DFT results

Calculations on InAlAsSb in R3m with LDA (remark: doubtful: it includes the strain energy of another functional's geometry) yield a ΔEf of -0.15 eV/atom.

Calculations on Ti3Pt2NiGe3 in I-4m2 with PBE (remark: doubtful) yield a one-third of the trace of the high-frequency dielectric tensor of 20.99 and a polarization-averaged long-wavelength refractive index of 4.582.

With PBE+D3(BJ), we obtain for ScSbSe2Te in R3m a conduction-band effective mass of 0.55 m0.

With PBE, we obtain for Lu2HgS4 in Fd-3m (remark: doubtful: it includes the strain energy of another functional's geometry) a ΔEf of -1.53 eV/atom.

Calculations on Cd3HgSSe3 in R3m with PBEsol yield a mass per unit volume of 6.111 g/cm3, a mean NN distance of 2.576 Å, an a of 8.528 Å, a lattice parameter c of 10.44 Å and a mean nearest-neighbour (NN) distance of selenium for a coordination number of 4 of 2.633 Å.

Calculations on a (11-20)-oriented NbSiC2 surface in R3m (6.4 Å thick) with PET-OMAD-S (machine-learned potential) yield a specific surface energy of 1.97 J/m2.

With PBE+D3(BJ), we obtain for a sheet of HfS3 in P21/m (2 layers) a cleavage energy of 0.42 J/m2.

With AM05, we obtain for ordered InSe0.5S0.5 in P4/mmm (remark: doubtful: it includes the strain energy of another functional's geometry) a mixing enthalpy with respect to Fm-3m InSe and Fm-3m InS of 9.304 meV atom⁻¹.

Calculations on Si2CGe in P3m1 with PBE yield a cell volume per atom of 15.5 Å3/atom.

Calculations on a (110)-oriented Mg4Ni3 surface in C2/m (11.4 Å thick) with r2SCAN+rVV10 yield a work function φ of 3.68 eV.

Calculations on ThSi2-type barium digermanide with PBEsol yield a D(E) averaged from about 0.4 eV below to about 0.4 eV above EF of 0.373 states/eV per atom.

With PBE, we obtain for a substitutional N impurity at the O site (N(O)) in CuBiOTe in P4/nmm (1 in every 8 substituted) an a of 4.055 Å, a lattice parameter c of 9.889 Å, an average nearest-neighbor distance at the 4-coordinate dopant site of 2.296 Å and a relative change in mean atomic volume of 1.340 %.

Calculations on a (311)-oriented strontium hexaboride surface in Pm-3m (6.3 Å thick) with HSE06 yield a theoretical energy gap of 0.00 eV. When bulk SrB6 (cubic hexaboride (CaB6 type), Pm-3m) is measured, the band gap is 1.0 eV (20 K, ARPES).

Calculations on the neutral Y vacancy (V(Y)) (next to 3 Mg and 9 Y) in MgY in P-6m2 (24-atom cell, Mg-rich growth conditions) with PET-OMat-S (machine-learned potential) yield an energy of formation of 1.25 eV.

Calculations on a sheet of hexagonal GaTe in P63/mmc (1 layer) with HSE06@PBE yield a CBM depth below vacuum of 3.57 eV.

With PBE, we obtain for a (001) film of manganese phosphide (thickness ≈ 9 Å) an a of 3.170 Å, a b of 5.200 Å, a mean NN distance of 2.282 Å and a thickness excluding van der Waals radii of 8.039 Å.

With HSE06, we obtain for a neutral In-on-Al antisite (site 2 of 2) in InAl3P4 in I-42m (32-atom cell) a theoretical largest spacing between adjacent energy levels near the Fermi level of 2.282 eV and a theoretical HOMO-LUMO gap of 2.282 eV.

With PBEsol, we obtain for HfZrGe2O8 in Pm a ΔEf of -2.59 eV/atom.

With PET-OMat-S (machine-learned potential), we obtain for the neutral N vacancy (V(N)) in a sheet of hafnium nitride iodide (biaxial strain ε∥ = -2%, cell size 24 atoms, pure-element references) an energy of formation of 3.42 eV.

With PET-OMAD-S+D3(BJ) (machine-learned potential), we obtain for Mg2ZnSi3N6 in Cm a cell volume per atom of 10.5 Å3/atom.

With PBEsol, we obtain for a (010)-oriented Ti2CoPtSi2 surface in P2_1/m (5.6 Å thick) a D(E) averaged from about 0.2 eV below to about 0.2 eV above EF of 0.968 states/eV per atom.

With r2SCAN+rVV10, we obtain for a substitutional Br impurity at the Te site (Br(Te)) (site 7 of 8) in ordered Mo0.25W0.75Te2 in Pm (Br doping level: 6.25%) a D(E) averaged from about 0.4 eV below to about 0.4 eV above EF of 0.247 states/eV per atom.

Calculations on a substitutional Sb impurity at the S site (Sb(S)) in ordered CuS0.5Te0.5 in P4mm (Sb doping level: 25%) with r2SCAN+D4 yield a D(E) averaged from about 0.4 eV below to about 0.4 eV above EF of 0.492 states/eV per atom.

With rev-vdW-DF2, we obtain for CdNi2Br6 in C2/m a mean interlayer distance of 6.157 Å.